Computed values

When rhombohedral Ge2 Pt3 Zn3 (space group #160) is calculated with DFT (PBEsol), the formation energy from the elements is -0.2 eV/atom. When 33R-silicon carbide (-3% axial strain in the [1-100] direction) is calculated with DFT-LDA, the cell length c is 82.95 Å, the density is 3.327 g/cm³, the average nearest-neighbour interatomic distance is 1.850 Å, the shortest center-to-vertex distance in the Si coordination polyhedron is 1.850 Å, the longest Si bond length in the first coordination shell is 1.883 Å and the average lateral strain is 0.494 %. Experimentally, unstrained SiC (33R, R3m) has a = 3.073, c = 82.94 Å. Experimentally, unstrained SiC (6H + 15R) has a density of 3.22 g/cm³ (ceramic, hot-pressed, Archimedes water immersion). We ran CHGNet 0.3.0+D3(BJ) (machine-learned potential) on matlockite-type SrFBr (-1% axial strain in the [110] direction) and found that its E(ε) − E(0) is 0.255 meV per atom and its uniaxial stress σ (positive in tension) is -0.385 GPa. When orthorhombic Ta2O5 (tantalum pentoxide) (space group #59) (+2.25% (010) biaxial strain) is calculated with CHGNet 0.3.0 (machine-learned potential), the volume per atom is 15 Å³ per atom. Experimentally, unstrained Ta2O5 (Pmmm) has a volume of 12.73 Å³/atom (diffraction). When hexagonal Ga1 In1 S2 (space group #187) is calculated with HSE06@PBE, the calculated minimum direct band gap is 1.765 eV. We ran DFT (PBEsol) on monoclinic Mo1 N4 Nb2 Ti1 (space group #10) and found that its a is 4.962 Å, its b is 2.883 Å, its cell length c is 5.670 Å, its density is 7.895 g/cm³, its average nearest-neighbour interatomic distance is 2.169 Å and its cell angle beta (conventional cell) is 90.06 °. When a 2D sheet of Hf1 S6 Sn1 Zr1 is calculated with DFT (PBE), the CBM depth below vacuum is 5.9 eV. We ran DFT (PBEsol) on a 2D sheet of Mo1 S3 Se3 W2 (+2% in-plane biaxial strain) and found that its CBM effective mass is 0.38 m_0. When CrB2 (space group P6/mmm) (on the lattice of MoB2) is calculated with r2SCAN meta-GGA, the magnetic moment per atom is 0.7 μ_B/atom. We ran DFT (PBE) on Sr2ZrFeO6 (space group Fm-3m) (+1.6% uniaxial strain along [110], other dimensions held) and found that its average nearest-neighbour interatomic distance is 2.099 Å, its shortest center-to-vertex distance in the O coordination polyhedron is 1.891 Å and its longest O bond length in the first coordination shell is 2.089 Å. When rhombohedral TlBiSe2 (thallium bismuth selenide) (space group #166) (+2% (0001) biaxial strain) is calculated with SevenNet-l3i5 (machine-learned potential), the lowest optical-branch frequency at the BZ center (negative for an imaginary mode) is 37.49 cm^-1. When monoclinic Al2 Ga1 In1 O6 (space group #8) is calculated with MACE-MPA-0 (machine-learned potential), the GH is 44.73 GPa, the Hill Young's modulus EH is 118.0 GPa, the Poisson's ratio (Hill) is 0.320, the longitudinal wave velocity of the polycrystalline aggregate is 5.923 km/s, the speed of sound (shear waves, polycrystal) is 3.051 km/s and the Debye temperature from elastic constants is 449.8 K.